formula & symmetry & system & functional & remark & result & measured \\
\hline
BaAl$_{2}$O$_{4}$ & P6$_{3}$22 & +1.2% (0001) biaxial strain & optPBE-vdW & - & volume 15.6 Å³/atom & unstrained BaAl2O4 (P6322): volume 14.82 Å³/atom (diffraction) \\
AlBSb2 & R3m & - & r2SCAN+rVV10 & - & theoretical band gap 0.00 eV & - \\
PbSn$_{2}$ZnS$_{4}$ & P2/m & - & r2SCAN meta-GGA & - & mean distance from the Zn site to its 6 nearest neighbours 2.707 Å & - \\
CrFBr$_{2}$ & Immm & - & rev-vdW-DF2 & - & hole mass (harmonic mean over directions) 1.466 m_e; largest spin moment on one atom 2.860 μB; magnetocrystalline anisotropy (positive for an easy axis) 0.038 meV/atom; magnetocrystalline anisotropy per volume (positive for an easy axis) 0.281 MJ/m³; orbital moment of the most magnetic element -0.003 μB & - \\
YLuPt$_{2}$In$_{4}$ & Amm2 & - & MACE-MPA-0 (machine-learned potential) & - & bulk modulus 87 GPa & - \\
AuCuSnTe$_{3}$ & P2$_{1}$/m & - & DFT (PBEsol) & - & density of states within about 0.4 eV of the Fermi level 0.462 states/eV per atom & - \\
chalcopyrite AgAlS2 & I-42d & +3% shear strain between [110] and [001] & DD-RSH-CAM & doubtful: differences from other cells or methods may come from unequal k-meshes, smearings or other settings & theoretical smallest direct gap 3.673 eV & unstrained AgAlS2 (I-42d): band gap 3.13 eV (single crystal, room-temperature gap) \\
Mg$_{5}$PdIn$_{2}$ & I4/mmm & - & DFT (PBEsol) & - & volume 19.9 Å³/atom & - \\
Y$_{2}$Nb$_{3}$FeGe$_{4}$ & C222 & at the lattice parameters of Y$_{2}$TaNb$_{3}$Ge$_{4}$ & r2SCAN meta-GGA & - & density of states within about 0.2 eV of the Fermi level 0.387 states/eV per atom; spin polarisation near the Fermi level 31.31 %; largest spin moment on one atom 2.879 μB & - \\
Hf4CO & Imma & - & DFT-LDA & doubtful: it includes the strain energy of another functional's geometry & energy relative to the Cmmm structure 72.09 meV/atom & - \\
FeCo2Ga4 & I4/mmm & -1.2% biaxial strain in the (001) plane & DFT (PBEsol) & - & net moment 0.00 μB/atom & - \\
OsO4 & I-42m & at 2 GPa & rev-vdW-DF2 & - & mean electron mass 1.75 m_e & - \\
C$_{6}$H$_{6}$IP & P2$_{1}$/m & P = 1 GPa & rVV10 & - & volume 12.0 Å³/atom & - \\
ZrGeO$_{4}$ & Cm & - & rigid-ion Morse (force field) & - & lowest optical phonon at the zone centre (negative if imaginary) -68.89 cm⁻¹ & - \\
TlYbBr$_{3}$ & Pm$\bar{3}$m & - & r2SCAN meta-GGA & - & mean electron mass 0.46 m_e & - \\
Mo$_{2}$Au & I4/mmm & P = 15 GPa & LAK & - & density of states within about 0.2 eV of the Fermi level 0.614 states/eV per atom; mean Fermi velocity 6.082 10⁵ m/s & - \\
Al$_{6}$N$_{2}$P$_{3}$As & P3m1 & P = 2 GPa & r2SCAN meta-GGA & - & volume 16.9 Å³/atom & - \\
Ca$_{2}$LaCuSe$_{4}$ & Cmmm & - & PET-OMAD-S (machine-learned potential) & - & volume 24.2 Å³/atom & - \\
Li$_{2}$CdGeS$_{3}$Se & Cm & - & DFT (PBEsol) & without LO-TO splitting & top optical phonon 393 cm-1 & - \\
Sc$_{4}$ZrN$_{5}$ & I4/m & - & PET-OMAD-S (machine-learned potential) & - & elastic constant C44 165.7 GPa; Poisson's ratio (Hill average) 0.170; longitudinal speed of sound in a polycrystal 9.226 km/s; transverse speed of sound in a polycrystal 5.816 km/s; elastic Debye temperature 850.6 K & - \\
Cd2Mg4S3Se3 & P3m1 & - & WC & - & theoretical band gap 1.41 eV & - \\
KB$_{2}$SbO$_{6}$ & R$\bar{3}$ & - & optB88-vdW & - & elastic constant C33 62.92 GPa; elastic constant C44 25.69 GPa; Poisson's ratio (Hill average) 0.266; longitudinal speed of sound in a polycrystal 5.715 km/s; transverse speed of sound in a polycrystal 3.228 km/s; elastic Debye temperature 457.1 K & - \\
TlNbF$_{8}$ & Amm2 & - & DFT (PBEsol) & - & mean electron mass 0.48 m_e & - \\
MoNi$_{2}$Cu & P4/mmm & - & PET-OMat-S (machine-learned potential) & - & lowest optical phonon at the zone centre (negative if imaginary) 141.9 cm⁻¹ & - \\
C$_{18}$H$_{14}$O$_{2}$Se$_{2}$ & P$\bar{1}$ & - & HSE06+D3 & - & theoretical band gap 1.39 eV & - \\
Mn$_{2}$Ga$_{3}$ & P$\bar{3}$m1 & (0001) plane strained biaxially by -3.6%, remaining dimensions unchanged & v2-sregTM & - & net moment 0.66 μB/atom & - \\
Ge7S5SeTe & R3m & - & r2SCAN meta-GGA & - & energy of formation -0.14 eV/atom & - \\
TlYbO$_{2}$ & R$\bar{3}$m & - & r2SCAN meta-GGA & - & mean electron mass 0.56 m_e & - \\
Co$_{4}$CuAl$_{3}$ & P4mm & - & r2SCAN meta-GGA & - & net moment 0.72 μB/atom & - \\
Cu$_{2}$CdSnSe$_{3}$Te & Cm & - & r2SCAN meta-GGA & - & lattice constant a 8.442 Å; lattice constant b 8.409 Å; lattice constant c 7.181 Å; density 5.782 g/cm³; mean distance to the nearest neighbour 2.496 Å & - \\
Ta2MnS2Se4 & P3m1 & - & mBEEF & doubtful: the cells may be in different spin or electronic states, so their differences needn't come from the stated change & net moment 0.52 μB/atom & - \\
FeRu$_{4}$In$_{5}$ & P4/mmm & P = 10 GPa & PBEsol+DMFT & - & largest lasting moment of a d shell in the paramagnet 1.829 μB; largest instantaneous moment of a d shell 2.300 μB; mass enhancement of the quasiparticles 2.455 & - \\